First-principles data

cobalt gallium tin antimonide (CoGaSn2Sb3) (Cm) by r2SCAN+rVV10 -> mean atomic volume 25.2 Å^3/atom
magnesium beryllium selenide (MgBeSe2) (P2/m) by r2SCAN+rVV10 -> crystal density 4.15 g/cm3, decomposition energy ΔEd (compound minus competing phases) 162 meV/atom, atomization energy per atom 3.82 eV per atom
magnesium nickel oxide (Mg5Ni2O8) (P-3m1) by r2SCAN meta-GGA -> magnetization M 0.00 μB per atom
copper scandium oxide (CuScO3) (R3c) by r2SCAN meta-GGA -> modulus of rigidity 77 GPa, Young's modulus 203 GPa
NiGeRuO5 (P-1) by r2SCAN+U -> magnetization M 0.00 μB per atom
SrSc4Pd5 (P4/mmm) by r2SCAN meta-GGA -> crystal density 6.91 g/cm3, decomposition energy ΔEd (compound minus competing phases) 10 meV/atom, atomization energy per atom 4.68 eV per atom, density of states at the Fermi energy 0.54 per eV per atom
lanthanum magnesium telluride (La2Mg2Te5) (Cmc2_1) by r2SCAN meta-GGA -> crystal density 5.70 g/cm3, decomposition energy ΔEd (compound minus competing phases) 58 meV/atom, atomization energy per atom 3.98 eV per atom
Li-Hf-Pt-Al compound LiHfPtAl (P6_3mc), (0001) facet by r2SCAN meta-GGA -> surface energy γ 1.16 J/m2
beryllium nickel aluminum oxide (Be4Ni3Al5O16) (P1) by HSE06 hybrid DFT -> E_form -2.50 eV per atom
TiGeO2 (Pmma) by r2SCAN+U -> E_form -2.29 eV per atom
Cu2O6Se (C2) by r2SCAN+rVV10 -> mean atomic volume 11.0 Å^3/atom
TiBaB2O6 (P-3m1) by a learned potential, on a structure that the potential relaxed and DFT didn't -> volume after relaxation with a machine-learning interatomic potential instead of DFT 12.55 Å^3/atom, MLFF formation energy E_form of the MLFF-optimised structure without DFT re-optimisation -2.959 eV per atom, ML-potential decomposition energy (negative if stable, structure relaxed by the potential and not by DFT) 172 meV/atom [lab value: TiBaB2O6 (R-3): volume = 11.92 Å³/atom (diffraction)]